A 2D sheet of BiSb3Te6 (biaxial strain ε_∥ = +1.5%) was studied in LAK, where its computed band gap E_g equals 0.89 eV.
SiGeN2O in Cc (-1% uniaxial strain along [100]) was studied in PBE, where its computed band gap E_g equals 3.74 eV.
Mo4S3Se5 in Pm (+1% axial strain along [100] at fixed cross-section) was studied in HSE06@PBE, where its computed band gap E_g equals 1.19 eV.
Within HSE06@PBE, In6GaAlN8 (indium gallium aluminum nitride) in Pm (at 6 gigapascals) is found to have a computed band gap E_g of 1.07 eV.
Within HSE06@PBE, zinc-blende InP in F-43m is found to have a computed band gap E_g of 1.06 eV. In experiments on InP (F-43m), the band gap is 1.35 eV (cubic (-43m)).
Na2Zn2O3 in P43212 (-1% biaxial strain in the (100) plane) was studied in r2SCAN, where its computed band gap E_g equals 1.81 eV.
Within r2SCAN, a sheet of Mg2SiSe6S (-0.75% biaxial strain in its plane) (remark: doubtful: the cells may differ in a second way, such as a distortion that only some of them made, so their differences needn't come from the stated change) is found to have a computed band gap E_g of 1.16 eV.
PbSiS4 in I-4 (at 1.5 gigapascals) was studied in GLLB-SC, where its computed band gap E_g equals 1.52 eV.
In4AlGaN6 (indium aluminum gallium nitride) in Cm was studied in PBE, where its computed band gap E_g equals 0.36 eV.
BaZn2As2 in Pnma (+3% uniaxial strain along [100], other dimensions held) was studied in PBE+D3(BJ), where its computed band gap E_g equals 0.25 eV. Experiment gives unstrained BaZn2As2 (tetragonal ThCr2Si2-type (beta), I4/mmm) a band gap of 0.23 eV (ceramic, four-probe dc conductivity).
Within PBE, a 2D sheet of PtS2 (platinum sulfide) is found to have a computed band gap E_g of 1.78 eV.
SbBN2 in P-3m1 (+4.5% uniaxial strain along [0001], other dimensions held) was studied in rev-vdW-DF2, where its computed band gap E_g equals 1.54 eV.
Within r2SCAN, CaAl2Si2-type BaCd2As2 is found to have a computed band gap E_g of 0.65 eV. As measured, BaCd2As2 (P-3m1) has a band gap of 0.4 eV (CaAl2Si2-type trigonal, ceramic, four-probe electrical resistivity versus temperature).
PbTiO3 (lead titanium oxide) in Pm-3m (using the PbHfO3 cell parameters) was studied in B3LYP, where its computed band gap E_g equals 3.16 eV.
Within PBEsol, Ta3ZrC4 in Cmmm is found to have a computed band gap E_g of 0.00 eV.
Within r2SCAN, HfZrSi4 (hafnium zirconium silicide) in F222 is found to have a computed band gap E_g of 0.00 eV.